DFT results

Compound  Space group  Method  E_f [eV per atom]  experimental value
Ag2Te  R3, No. 146  DFT (PBE)  0.1  Ag2Te (P21/c): formation enthalpy -37.3 kJ/mol
FeWTaB2  Cmmm, No. 65  DFT (r2SCAN)  -0.6  -
Ga2Co4FeMo  I4_1/amd, No. 141  DFT (r2SCAN)  -0.2  -
ordered Cd0.25Zn0.75Te  I-42m, No. 121  hybrid DFT (HSE06)  -0.6  -
Co2Tl5Cl10  P2, No. 3  r²SCAN+U  -1.1  -
FeF3  C2, No. 5  r²SCAN+U  -2.6  FeF3 (R-3c): formation enthalpy -1042 kJ/mol (298 K)
Bi2TeI  R-3m, No. 166  r²SCAN+D4  -0.3  -
ScNi2Si  Cmcm  DFT (r2SCAN)  -0.7  -